Computed values

Within SevenNet-l3i5 (machine-learned potential), MnFe2Pd2Ni7 (space group Pmm2, no. 25) (+1.6% uniaxial strain along [010], other dimensions held) is found to have an energy relative to the unstrained cell of 2.241 meV/atom and a uniaxial stress, positive in tension of 3.742 GPa.

Within GGA-PBE, AuIn4 (space group I4/mmm) is found to have a density of 8.668 g/cm³, a mean distance to the nearest neighbour of 3.158 Å, a lattice constant a of 3.449 Å, a lattice constant c of 21.13 Å and a mean distance from the Au site to its 8 nearest neighbours of 3.008 Å.

Within GGA-PBE, Bi (space group P4/nmm) (at 3 GPa) is found to have a density of states within about 0.2 eV of the Fermi level of 0.555 states/eV per atom and a mean Fermi velocity of 13.37 10⁵ m/s.

As measured, SiC (F-43m) has a volume of 10.35 Å³/atom (diffraction). 3C-SiC (space group F-43m) was studied in MEAM (force field), where its volume equals 10.4 Å³ per atom.

CoZnFe4O8 (space group F-43m, no. 216) was studied in r²SCAN, where its calculated gap between filled and empty bands at the mesh's k-points, which can be wider than the band gap (0 if under 0.1 eV) equals 0.00 eV.

Within DFT-LDA, IrPtNi2Si4 (space group Pm, no. 6) (+1% uniaxial strain along [001]) is found to have a density of states within about 0.2 eV of the Fermi level of 0.281 states/eV per atom.

Ge3SO6 (space group P2_1/m, no. 11) was studied in mBJ, where its mean electron mass equals 1.58 electron masses.

Experiment gives HfSi2 (Cmcm) a volume of 16.23 Å³/atom (diffraction). Within PET-OMat-S (machine-learned potential), hafnium disilicide (HfSi2) (space group Fddd, no. 70) is found to have a volume of 16.3 Å³ per atom.

Al2RuFeO6 (space group C2/m) was studied in SCAN, where its calculated band gap equals 0.00 eV.

Within GGA-PBE, magnesium orthosilicate (Mg2SiO4) (space group I4/mmm, no. 139) (at 10 GPa) is found to have a change in volume of -4.828 %.

Within PET-OMat-S (machine-learned potential), Cs4GaVAs4 (space group I222, no. 23) is found to have a volume of 37.5 Å³ per atom.

HfSiO4 (space group Imm2) (on the lattice of GeSiO4) was studied in TPSS, where its mean electron mass equals 0.66 electron masses.

Within PET-OMat-S (machine-learned potential), ZrMoN2 (space group P-3m1, no. 164) (+2% uniaxial strain along [0001], other dimensions held) is found to have an energy relative to the unstrained cell of 6.791 meV/atom and a uniaxial stress, positive in tension of 9.864 GPa.

Within HSE06@PBE, Ag2TaNbO6 (space group R3, no. 146) is found to have a calculated smallest direct gap of 3.728 eV.

In experiments on InTe (tetragonal TlSe-type, I4/mcm), the band gap is 0.4 eV (77 K, scanning tunnelling spectroscopy). indium monotelluride (InTe) (space group C2/m, no. 12) was studied in HSE06@PBE (remark: doubtful: the step to a band edge, which was taken from another method's bands, may not hold here), where its calculated band gap equals 0.47 eV.

ordered Mg0.4Hg0.6S (space group Imm2, no. 44) was studied in GGA-PBEsol, where its hole mass (harmonic mean over directions) equals 0.274 m_e.

Within GGA-PBE, TaNbCN (space group R3m, no. 160) is found to have a density of 11.19 g/cm³, a mean distance to the nearest neighbour of 2.196 Å, a lattice constant a of 3.152 Å, a lattice constant c of 15.52 Å and a mean distance from the Ta site to its 6 nearest neighbours of 2.216 Å.

Within HSE, Cd4SSeTe2 (space group Pm, no. 6) is found to have a calculated smallest direct gap of 0.694 eV.

SrPbRu2O6 (space group P4/mmm, no. 123) was studied in SevenNet-0 (machine-learned potential) (remark: without LO-TO splitting), where its top optical phonon equals 486 cm⁻¹.

LaBiSc2O6 (space group I-42m, no. 121) was studied in GGA-PBEsol, where its energy of formation equals -2.96 eV per atom.

Mg2ScAl3O8 (space group R-3m) was studied in rigid-ion Morse (force field), where its volume equals 10.1 Å³ per atom.

ZrPtAs2Cl2 (space group P2/m, no. 10) was studied in r²SCAN+D3(BJ), where its volume equals 21.8 Å³ per atom.

Within GGA-PBEsol, TiMoRe2 (space group Fm-3m) (-3% biaxial strain in the (110) plane, other dimensions held) is found to have a density of states within about 0.2 eV of the Fermi level of 0.390 states/eV per atom, a mean Fermi velocity of 4.143 10⁵ m/s, an energy relative to the unstrained cell of 64.42 meV/atom and a mean in-plane stress, positive in tension of -24.55 GPa.

CdZn3Te4 (space group P3m1) (+1.2% biaxial strain in the (0001) plane) was studied in DFT-LDA, where its calculated band gap equals 0.75 eV.